Calculated properties

Formula  Space group  measured  Method  Remark  Computed energy gap [eV]
Pt7In  Fm-3m  -  DFT-r2SCAN  -  0.00
TlCaAsO4·6H2O  #31  -  an optimally tuned hybrid with spin-orbit coupling  -  7.18
stannite-type Cu2MgSnS4  -  band gap 1.6 eV  DD-r2SCANH with spin-orbit coupling  -  1.52
BaSmCuS3  #63  -  DD-r2SCANH  4f levels left out  2.41
CsH2PO2  #62  -  an optimally tuned hybrid with spin-orbit coupling  -  8.93
BaBS3  #1  -  DFT-HSE06  -  2.63
YbCuAs2  #129  -  DFT-r2SCAN  -  0.00
NdAgTe2  #113  -  r2SCANh  4f levels left out  1.65
Tl2HgSnSe4  #121  band gap 1.26 eV  DFT-HSE06  -  1.13
rutile MnF2  -  band gap 9.0 eV (rutile)  DFT-HSE06  -  4.83
inverse spinel NiFe2O4  #74  -  DFT-HSE06  -  2.54
Sr3Sn2O7  #36  -  DFT-HSE06  -  4.16